Simulation summary

Formula	Space group	System	Functional	Result	experiment
C4H5NO4S	P-1	-	r2SCAN+rVV10	volume 9.7 Å³/atom	volume = 10.29 Å³/atom (150 K, diffraction)
SnRaCl6	R-3	-	r²SCAN	formation energy -1.79 eV/atom	-
MgZnGa2Al2O8	Imm2	-1.5% biaxial strain in the (001) plane	r²SCAN	computed band gap 4.35 eV	-
Pb4SSeTe2	Imma	Imma order with 46% unlike pairs	PET-OMat-S (machine-learned potential)	formation energy -0.47 eV/atom	-